Calculated properties

- C10H10At2N2Pd [C2/m]: rVV10 computed E<sub>g</sub>^dir 1.201 eV
- wurtzite InSb [No. 186], uniaxial strain ε = -1.2% along [0001]: HSE12s computed electronic band gap 0.49 eV [measured: unstrained InSb (sphalerite, F-43m): band gap 0.18 eV (at Γ)]
- CdZn4S2Se3 [Imm2]: revTPSS (remark: doubtful: it includes the strain energy of another functional's geometry) ΔH<sub>f</sub> -0.63 eV per atom
- CuAuNiSn<sub>2</sub> [No. 156]: HSE06 (remark: doubtful: it includes the strain energy of another functional's geometry) ΔH<sub>f</sub> -0.11 eV per atom
- MgCd2HgTe4 [P3m1], P3m1 order with 10% unlike pairs: BEEF-vdW atomic volume 36.9 Å³/atom
- Co<sub>7</sub>PtNi<sub>2</sub> [No. 156]: PBEsol atomic volume 11.0 Å³/atom
- BiTeF [No. 156]: SevenNet-l3i5+D3(BJ) (machine-learned potential) (remark: without LO-TO splitting) highest phonon wavenumber at q = 0 (without LO–TO splitting) 195 cm⁻¹
- LuNiAl<sub>2</sub> [No. 63], in the unit cell of LuNiIn<sub>2</sub>: r²SCAN mean nearest-neighbour distance 2.624 angstrom, mean Al-site bond distance (CN = 12) 3.034 angstrom
- TaVCo<sub>2</sub> [No. 11], at 8 GPa: r²SCAN atomic volume 12.6 Å³/atom
- CaSrCrSnO<sub>6</sub> [No. 216]: r²SCAN magnetic moment 0.20 μB per atom
- tetragonal SrCuO<sub>2</sub>, at 2 GPa: HSE12s+SOC computed electronic band gap 0.00 eV [measured: SrCuO2 (phase not stated) at ambient pressure: optical gap 1.8 eV]
- Nb<sub>3</sub>Ir<sub>2</sub>PdZnIn<sub>2</sub> [No. 38]: r²SCAN ΔH<sub>f</sub> -0.41 eV per atom
- Mn<sub>6</sub>Al<sub>2</sub>BC [No. 166]: PBEsol ΔH<sub>f</sub> -0.18 eV per atom
- Co2NiIr2Al5 [P1], Cm order: r²SCAN magnetic moment 0.18 μB per atom
- Ti<sub>6</sub>In<sub>2</sub>N [No. 164], at 1.5 GPa: r²SCAN atomic volume 16.0 Å³/atom
- Rb<sub>2</sub>PbTe<sub>2</sub> [No. 72], +0.75% biaxial strain parallel to (001): HSE06 computed electronic band gap 1.91 eV
- C3H5N9 [P-1]: PBE0 computed E<sub>g</sub>^dir 5.549 eV
- TaW6Ru [P4/mmm]: PET-OMat-S (machine-learned potential) elastic constant C<sub>44</sub> 125.9 GPa, Hill-averaged Poisson ratio 0.312, v<sub>L</sub> (polycrystal) 4.934 km/s, aggregate shear-wave velocity V<sub>S</sub> 2.578 km/s, Debye temperature from elastic constants 339.8 K
- BaMnAs [No. 129], at 4.5 GPa: PBEsol elastic constant C<sub>44</sub> -0.69 GPa, largest local magnetic moment (spin contribution) 1.859 Bohr magnetons, arithmetic mean of the Voigt and Reuss shear moduli 14.21 GPa, VRH Young's modulus 38.08 GPa, Hill-averaged Poisson ratio 0.340
- Ni<sub>6</sub>Pd<sub>2</sub>Sn<sub>3</sub>Sb [No. 25], uniaxial strain ε = +0.5% along [001]: optB88-vdW electronic density of states near the Fermi level (within about 0.4 eV) 0.660 states/eV per atom
- Sb [No. 225]: LDA atomic volume 25.8 Å³/atom [measured: volume 24.49 Å³/atom (diffraction)]
- MnPt<sub>9</sub>Au<sub>2</sub> [No. 123], +0.75% biaxial strain parallel to (100): PBEsol c lattice constant 11.93 angstrom, crystal density 20.05 g/cm3, mean nearest-neighbour distance 2.740 angstrom, minimum distance from Mn to its nearest neighbors 2.710 angstrom, maximum first-shell bond length around manganese 2.767 angstrom, strain along the (100) plane normal -1.033 %
- Zn4TeSSe2 [P1]: r²SCAN hole effective mass (harmonic mean over directions) 0.324 m_e, E − E(Pm order, 62% unlike pairs) -4.094 meV atom⁻¹
- Pt<sub>2</sub>Si<sub>3</sub> [No. 194], uniaxially strained by +1% along [11-20], zero transverse strain: OFR2 reflectivity at 589 nm 48.23 %, 589 nm refractive index 2.947, k (589 nm) 2.681, 193 nm refractive index 2.076, k (193 nm) 2.043
- K<sub>2</sub>Li<sub>4</sub>SbAs [No. 25], +0.75% biaxial strain parallel to (001): MACE-MPA-0 (machine-learned potential) strain energy 0.472 meV atom⁻¹, average in-plane stress (σ<sub>xx</sub> + σ<sub>yy</sub>)/2 (tensile > 0) 0.387 GPa
- Ge<sub>3</sub>SeTe<sub>2</sub> [No. 156]: r²SCAN electron band mass 0.23 m_e
- W<sub>2</sub>MoSe<sub>4</sub>Te<sub>2</sub> [No. 187]: rev-vdW-DF2 ΔH<sub>f</sub> -0.42 eV per atom
- Ba<sub>3</sub>Sr<sub>2</sub>CaO<sub>6</sub> [No. 5]: PBEsol (remark: doubtful) electron band mass 0.53 m_e
- In<sub>4</sub>NPBi<sub>2</sub> [No. 156]: PET-MAD-S 1.6 (machine-learned potential) lowest zone-centre optic mode frequency (negative when imaginary) 12.50 cm⁻¹
- Cs<sub>2</sub>K<sub>4</sub>I<sub>5</sub>Br [No. 38], strained +1.8% in shear between [001] and [010]: HSE06 electron band mass 0.37 m_e
- SnZnSe<sub>2</sub> [No. 156]: HSE06+D3(BJ) computed E<sub>g</sub>^dir 0.856 eV, hole effective mass (harmonic mean over directions) 0.236 m_e
- Rb<sub>2</sub>NbBr<sub>2</sub>I<sub>4</sub> [No. 12], uniaxial strain ε = +1.5% along [100]: PBEsol atomic volume 37.0 Å³/atom